DFT results

[HSE06 hybrid DFT] MgZnTeS (#156): calculated band-gap energy = 2.46 eV
[HSE06 hybrid DFT] YCuTe2 (I-42d): calculated band-gap energy = 1.94 eV [expt.: YCuTe2 (low-temperature trigonal, P-3m1): band gap 0.6 eV (ceramic)]
[r²SCAN, against HSE06's band edges] Bi24V2O41 (#16), Sn_V: donor CTL below the CB minimum = 2.13 eV, acceptor ionization energy = 0.67 eV, depth of the defect's deepest level from the nearer band edge = 0.67 eV, defect emission peak energy = 1.39 eV, defect capture barrier E_b (classical) = 0.58 eV
[r2SCAN meta-GGA] Ba2ZnGa (#11), Br_i: interstitial bromine binding energy = 2.13 eV, relaxation volume of one Br interstitial = 34.2 Å3, total magnetic moment of the cell with one extra Br atom relative to the pristine cell = -1.64 μB
[the study of doping limits (r²SCAN, against HSE06's band edges)] CaSbO3 (#146): n-type Fermi-level pinning position below the conduction band edge = 3.30 eV
[DFT-LDA] 211 MAX phase Zr2AlC: shear modulus G = 97 GPa, Young's modulus = 236 GPa
[r²SCAN+U] Ca4MnO5 (#87): net magnetic moment μ = 0.00 μB per atom
[r2SCAN meta-GGA] PdBi (#194), (10-10) slab: WF = 4.23 eV
[r²SCAN+U] Li16Mn7TiTe8O48 (#146): mean atomic volume = 9.4 Å³/atom
[r2SCAN meta-GGA] Zr3GaO (#63): equilibrium crystal shape (ECS) elongation = 1.11, flatness of the equilibrium crystal habit = 1.071, Wulff area fraction of the main facet family = 33 %, Wulff-averaged surface energy = 1.75 J/m2, E_f of a 5 nm nanoparticle = -1.267 eV/atom, Wadell sphericity of the Wulff polyhedron = 0.94
[r2SCAN meta-GGA] gamma-iron disilicide: shear modulus G = 37 GPa, Young's modulus = 104 GPa [expt.: FeSi2 (Cmce): Young's modulus 205 GPa]
[r2SCAN meta-GGA] Ca4Ru6O19 (I23), no spin: mean atomic volume = 12.6 Å³/atom
[r²SCAN, Reuss's bound at 300 K] Zr3AlN (Cmcm): r2SCAN Reuss-averaged bulk modulus at 300 K = 140.2 GPa
[r²SCAN+rVV10] MgMnTe2 (#160), (11-20) slab: γ_surf = 0.49 J/m2
[r²SCAN+U] LiCrSi2O6 (C2/c) (remark: the magnetic order is undecided): largest atomic magnetic moment = 2.40 μB, μ_0M = 0.00 T, E(lowest non-FM order) − E(FM) = 0.0 meV per magnetic atom [expt.: LiCrSi2O6 (monoclinic pyroxene, low-temperature, P21/c): ordered moment 2.06 μB (powder, for Cr, neutron diffraction)]
[r²SCAN+U] orthorhombic perovskite scandium chromite: bulk modulus K = 217 GPa
[r²SCAN+rVV10, with faces that a learned potential relaxed and DFT didn't] Al3Se2S2 (#12): formation energy of a 5 nm nanoparticle from MLIP-relaxed slabs (no DFT relaxation) = -0.884 eV/atom
[r2SCAN meta-GGA] V3B2 (P4/mbm), interstitial Li: interstitial lithium binding energy = -5.95 eV, insertion voltage V_ins (one Li atom added) = -5.95 V, relaxation volume of one Li interstitial = 10.1 Å3, total magnetic moment of the cell with one extra Li atom relative to the pristine cell = 0.00 μB
[DFT (PBEsol)] Zr5N2 (#15), (100) slab: γ_surf = 2.03 J/m2
[r2SCAN meta-GGA] Li2Al2Se3S (#5): net magnetic moment μ = 0.00 μB per atom
[r2SCAN meta-GGA] MgTa2N3 (#193), (11-20) slab: hydrogen adsorption energy calculated with the r²SCAN functional = -1.17 eV, sulfur adsorption energy calculated with the r²SCAN functional = -3.70 eV, r2SCAN-calculated ΔΔE_ads(H − S) = 2.53 eV
[HSE06 hybrid DFT] Ag2HgSnSeS3 (#1): calculated band-gap energy = 1.01 eV
[r2SCAN meta-GGA] Ba4Al2Te2S5 (#127), (110) slab: γ_surf = 0.57 J/m2
[r2SCAN meta-GGA] LiSr2ReN4 (#11): mean atomic volume = 14.9 Å³/atom